{"compound": "orthorhombic Ti₂GeO₆", "space_group": "C222", "method": "GGA-PBEsol", "remark": "doubtful", "hole mass (harmonic mean over directions) [m_e]": 2.291}
{"compound": "trigonal YLuO₃", "space_group": "P3m1", "method": "GGA-PBE", "lattice constant a [Å]": 3.637, "lattice constant c [Å]": 5.864, "density [g/cm³]": 7.708, "mean distance to the nearest neighbour [Å]": 2.258, "shortest distance from Lu to its first shell of neighbours [Å]": 2.172, "longest distance from Lu to its first shell of neighbours [Å]": 2.270}
{"compound": "cubic ordered InP₀.₂₅As₀.₇₅", "space_group": "P4̄3m", "system": "[111] axis strained by +1.6%, remaining dimensions unchanged", "method": "PET-OMAD-S (machine-learned potential)", "remark": "without LO-TO splitting", "highest zone-center phonon [cm⁻¹]": 289}
{"compound": "Fe3Pd7Ga4", "space_group": "R3", "method": "GGA-PBE", "largest spin moment on one atom [μB]": 3.040}
{"compound": "trigonal InAlCO", "space_group": "P3m1", "method": "GGA-PBEsol", "volume [Å³ per atom]": 13.7}
{"compound": "CoAl", "space_group": "R-3m", "method": "rSCAN", "remark": "doubtful: it includes the strain energy of another functional's geometry", "formation energy [eV per atom]": -0.16, "measured": "CoAl (Pm-3m): formation enthalpy -108 kJ/mol (give or take 0.03, by calorimetry, though another measurement gave -0.694 eV)"}
{"compound": "monoclinic CrMnB₈", "space_group": "C2/m", "system": "+1.5% (001) biaxial strain", "method": "GGA-PBEsol", "lattice constant a [Å]": 7.253, "lattice constant b [Å]": 2.922, "lattice constant c [Å]": 7.083, "density [g/cm³]": 4.328, "mean distance to the nearest neighbour [Å]": 1.793, "shortest distance from B to its first shell of neighbours [Å]": 1.723}
{"compound": "vacancy-ordered double perovskite potassium hexachlorostannate(IV)", "space_group": "Fm3̄m", "method": "GGA-PBEsol", "volume [Å³ per atom]": 27.1, "measured": "volume 27.45 Å³/atom (diffraction)"}
{"compound": "orthorhombic AlBN₂", "space_group": "Pmm2", "method": "r²SCAN+D3(BJ)", "lattice constant a [Å]": 2.751, "lattice constant b [Å]": 6.813, "lattice constant c [Å]": 9.929, "density [g/cm³]": 2.349, "mean distance to the nearest neighbour [Å]": 1.543, "shortest distance from B to its first shell of neighbours [Å]": 1.417}
{"compound": "Cs2SnI6", "space_group": "Fm-3m", "system": "-1% biaxial strain in the (110) plane", "method": "PBE+D3", "energy relative to the unstrained cell [meV/atom]": 0.688, "mean in-plane stress, positive in tension [GPa]": -0.240}
{"compound": "HCrO2", "space_group": "Pnma", "method": "r²SCAN", "largest spin moment on one atom [μB]": 2.431}
{"compound": "orthorhombic Hf₂Ni₃Si₄", "space_group": "Cmce", "system": "+3% (001) biaxial strain", "method": "MACE-MPA-0 (machine-learned potential)", "volume [Å³ per atom]": 14.1}